Calculated properties

r2SCAN+D3(BJ) gives PbSrCl₄ (space group P4/nmm, tetragonal) a theoretical smallest valence-to-conduction band gap at the same k-point of 3.985 eV. HSEsol predicts that K4SiCO6 (space group C2) (at 8 GPa) has a theoretical smallest valence-to-conduction band gap at the same k-point of 4.785 eV. DFT (PBE) predicts that ScLiS₂ (space group R-3m, rhombohedral) has a theoretical smallest valence-to-conduction band gap at the same k-point of 2.424 eV. GW (G0W0@PBEsol) predicts that WAu₂S₄ (space group P-42m, tetragonal) (-1.5% uniaxial strain along [110]) has a theoretical smallest valence-to-conduction band gap at the same k-point of 1.741 eV. DFT (PBEsol) predicts that ordered CdS₀.₂Te₀.₈ (space group R3m, rhombohedral) has a theoretical smallest valence-to-conduction band gap at the same k-point of 0.260 eV. PBE0@PBE predicts that Ge₂CN₄ (space group Aea2, orthorhombic) (on the lattice of Si2CN4) has a theoretical smallest valence-to-conduction band gap at the same k-point of 5.811 eV. DFT (PBEsol) gives omeiite (OsAs₂) a theoretical smallest valence-to-conduction band gap at the same k-point of 0.933 eV. HSE06 hybrid DFT predicts that AuAlAsBr (space group R3m) (on the lattice of AuAlAsCl) has a theoretical smallest valence-to-conduction band gap at the same k-point of 1.882 eV. DFT (PBEsol) gives a two-dimensional (2D) nanosheet of Zr₃S₅Se a theoretical smallest valence-to-conduction band gap at the same k-point of 0.960 eV. rev-vdW-DF2 predicts that Sn₅O₆ (space group P2₁/c, monoclinic) (+2.4% uniaxial strain along [001]) has a theoretical smallest valence-to-conduction band gap at the same k-point of 1.839 eV. HSE06@PBE gives NbTaNa₂O₆ (space group Fm-3m, cubic) (+2% uniaxial strain along [110]) a theoretical smallest valence-to-conduction band gap at the same k-point of 3.729 eV. DFT (PBE) gives NiRb₂Te₂ (space group Immm, orthorhombic) a theoretical smallest valence-to-conduction band gap at the same k-point of 0.634 eV. HSE06@PBE predicts that magnesium oxide (+1.2% biaxial strain in the (111) plane) has a theoretical smallest valence-to-conduction band gap at the same k-point of 5.966 eV. When unstrained MgO (Fm-3m) is measured, the band gap is 7.8 eV. DFT-LDA predicts that ordered Ga₀.₂₅Al₀.₇₅N (space group Cm, monoclinic) (-0.75% biaxial strain in the (001) plane) has a theoretical smallest valence-to-conduction band gap at the same k-point of 3.834 eV. Experiment gives Ga0.25Al0.75N (alloy, wurtzite, P63mc) a band gap of 5.25 eV (film, 300 K, deep-UV photoluminescence). PBE0@PBE predicts that SnCO₄ (space group I-4, tetragonal) (-2.4% biaxial strain in the (001) plane) has a theoretical smallest valence-to-conduction band gap at the same k-point of 5.682 eV. WC predicts that potassium chloride has a theoretical smallest valence-to-conduction band gap at the same k-point of 5.291 eV. As measured, KCl (Fm-3m) has a band gap of 8.5 eV (rock-salt, approximate).